Calculations on In<sub>4</sub>Te (#114) with PET-OMat-S (machine-learned potential) yield a ΔE<sub>f</sub> of -0.05 eV per atom.
Calculations on a sheet of WCrO6 with HSE06 (remark: doubtful) yield an EA of 8.08 eV.
With rev-vdW-DF2, we obtain for PbSnO<sub>2</sub> (#99) a cell length a of 3.921 Å, a unit cell dimension c of 4.937 Å, a volumetric mass density of 7.831 g/cm³ and a ⟨d<sub>NN</sub>⟩ of 2.259 Å.
Calculations on BiSbTe<sub>3</sub> (#8) (Cm-ordered, unlike-pair fraction 41%) with PBE+D3(BJ) (remark: doubtful: the gap is so narrow that the bands may be crossed or inverted) yield a calculated band gap of 0.07 eV.
With PBE+U, we obtain for VAlO<sub>3</sub> (#148) a max. atomic spin moment m<sub>s</sub> of 1.899 μB.
With PBEsol, we obtain for Al<sub>2</sub>GaSb<sub>2</sub>As (#156) a mean atomic volume of 27.0 A^3/atom.
Calculations on zinc-blende BeS (#216) with PBE yield a G<sub>Hill</sub> of 66.29 GPa, a VRH-averaged elastic modulus E of 160.7 GPa, an elastic constant C<sub>11</sub> of 157.1 GPa, an elastic constant C<sub>12</sub> of 60.89 GPa and an elastic constant C<sub>44</sub> of 82.16 GPa.
With PBEsol, we obtain for In4P2AsSb (Cm) (remark: without LO-TO splitting) a highest phonon wavenumber at q = 0 (without LO–TO splitting) of 303 1/cm.
Calculations on WMoSeTe<sub>3</sub> (#156) with rev-vdW-DF2 yield a mean atomic volume of 24.1 A^3/atom.
With HSE06@PBE, we obtain for Zn<sub>4</sub>S<sub>2</sub>TeSe (#115) a calculated band gap of 1.95 eV.
Calculations on NiBrI (#160) ((0001) in-plane biaxial strain of +2%, no out-of-plane cell relaxation) with LDA yield a max. atomic spin moment m<sub>s</sub> of 1.222 μB.
Calculations on AlN (under uniaxial strain of -2.25% in the [11-20] direction) with PBE (remark: without LO-TO splitting) yield a highest phonon wavenumber at q = 0 (without LO–TO splitting) of 714 1/cm. When AlN (F-43m) is measured, the highest zone-centre phonon is 646 cm⁻¹ (film, infrared spectroscopic ellipsometry).
Calculations on GeZr<sub>2</sub>O<sub>6</sub> (#21) with rigid-ion Morse (force field) yield a G<sub>Hill</sub> of 7.88 GPa, a VRH-averaged elastic modulus E of 22.94 GPa, a Poisson's ratio (Hill) of 0.456, a polycrystalline longitudinal elastic wave velocity v<sub>l</sub> of 5.968 km/s, a polycrystalline transverse sound velocity of 1.702 km/s and a Debye temperature (elastic) of 200.8 K.
Calculations on Pb<sub>4</sub>SnS<sub>2</sub>Te<sub>3</sub> (#12) ((001) in-plane biaxial strain of +1%, no out-of-plane cell relaxation) with LDA yield an elastic strain energy of 2.538 meV atom⁻¹ and an average in-plane normal stress (+ tensile, − compressive) of 1.324 GPa.
With BLYP, we obtain for cubic Cs2NaFeF6 (Fm-3m) a max. atomic spin moment m<sub>s</sub> of 4.124 μB.
With PET-OMAD-S (machine-learned potential), we obtain for ScGa<sub>3</sub>Al<sub>2</sub>N<sub>6</sub> (#8) (under uniaxial strain of +1.5% in the [100] direction, other dimensions fixed) an elastic strain energy of 2.225 meV atom⁻¹ and a uniaxial stress (+ tensile, − compressive) of 4.099 GPa.
With PBE, we obtain for 15R-ZnS (R3m) a frequency of the lowest Γ-point optical mode (negative values denote imaginary frequencies) of 42.62 1/cm, an average electronic part of the relative permittivity of 5.893, a static refractive index n(0) averaged over directions of 2.428 and a n<sub>e</sub> − n<sub>o</sub> of 0.008. When ZnS (phase not stated) is measured, the refractive index is 2.35 (visible to near-IR). When ZnS (wurtzite, P63mc) is measured, the size of the birefringence is 0.004 (single crystal, at 1400 nm). When ZnS (zincblende, F-43m) is measured, the electronic permittivity is 5.
With PBE, we obtain for Hf<sub>2</sub>S<sub>2</sub>TeSe (#156) a density of electronic states g(E) within roughly 0.4 eV on either side of the Fermi level of 0.154 states/eV per atom.
Calculations on Ag<sub>9</sub>InGeBi (#156) with PBEsol yield a density of electronic states g(E) within roughly 0.4 eV on either side of the Fermi level of 0.330 states/eV per atom.
With WC, we obtain for ScInN<sub>2</sub> (#31) an average electron effective mass of 0.34 m_0.
With optB88-vdW, we obtain for NbZn2 (Fd-3m) a mean atomic volume of 15.0 A^3/atom. Experimentally, NbZn2 (P63/mmc) has a volume of 15.02 Å³/atom (diffraction).
Calculations on a 2D slab of Ca<sub>2</sub>CuO<sub>2</sub>Br<sub>2</sub> (+2.4% equibiaxial in-plane strain) with LDA yield a work function φ of 5.70 eV.
Calculations on a 2D slab of Bi<sub>2</sub>In<sub>2</sub>SeTe<sub>5</sub> with PBE (remark: doubtful) yield an average electron effective mass of 0.31 m_0.
Calculations on KFe2F5 (C2/c) with PBE+U yield a cell length a of 9.072 Å, a b of 10.87 Å, a unit cell dimension c of 6.354 Å and a β (conventional cell) of 125.7 °.
Calculations on WTi<sub>3</sub>O<sub>8</sub> (#10) with PBE (remark: doubtful) yield a density of electronic states g(E) within roughly 0.4 eV on either side of the Fermi level of 0.397 states/eV per atom.
With LDA, we obtain for Mg2Cd (Cmcm) (+2.4% uniaxial strain along [010]) a mean atomic volume of 20.3 A^3/atom.
With LDA, we obtain for CuPt-ordered Ga<sub>2</sub>PAs a mean atomic volume of 20.8 A^3/atom.
Calculations on cubic GeSe (at a pressure of 3 GPa) with PBE yield a mean atomic volume of 21.6 A^3/atom. When GeSe (Pnma) at ambient pressure is measured, the volume is 22.91 Å³/atom (diffraction).
Calculations on MgZn<sub>3</sub>O<sub>4</sub> (#38) (under uniaxial strain of -1% in the [010] direction) with HSE06@PBE yield a calculated band gap of 2.98 eV. When MgZn3O4 (alloy, P63mc) is measured, the band gap is 3.83 eV (film, optical absorption).
With rev-vdW-DF2, we obtain for PbCdTe2 (Cm) an average distance from the Te site to its 5 nearest neighbors of 3.132 Å.
With PBE, we obtain for Lu<sub>2</sub>NiSiS<sub>6</sub> (#123) a density of electronic states g(E) within roughly 0.2 eV on either side of the Fermi level of 0.393 states/eV per atom.
Calculations on tetragonal BiFeO<sub>3</sub> ((001) in-plane biaxial strain of +1.6%, no out-of-plane cell relaxation) with rev-vdW-DF2 yield a ⟨d<sub>NN</sub>⟩ of 2.004 Å, a shortest O nearest-neighbour distance of 1.846 Å and a longest O–neighbour distance in the first coordination sphere of 1.996 Å.